1. Cu₃Mo₂Cl₉ (space group Cm): DFT-r2SCAN formation energy from the elements -0.91 eV/atom
2. PdAuSb₄ (space group P2/m): DFT-r2SCAN formation energy from the elements -0.20 eV/atom
3. orthorhombic Ca₂Si: DFT-PBEsol formation energy from the elements -0.49 eV/atom [experiment: formation enthalpy = -168 kJ/mol, or -0.5804 eV/atom (powder, 298 K, Knudsen effusion mass spectrometry and microbalance)]
4. YNiAl₄ (space group Cmcm): DFT-r2SCAN formation energy from the elements -0.58 eV/atom [experiment: formation enthalpy = -327 kJ/mol (high-temperature direct synthesis calorimetry)]
5. CaNi₄O₈ (space group R-3m): r2SCAN+U formation energy from the elements -1.27 eV/atom
6. Cs₂ZrF₆ (space group Pn-3m): DFT-PBE formation energy from the elements -3.35 eV/atom
7. Ag3F8 (space group P-1): DFT-r2SCAN formation energy from the elements -1.21 eV/atom
8. K4FeTe3O12 (space group R3m): DFT-r2SCAN formation energy from the elements -1.42 eV/atom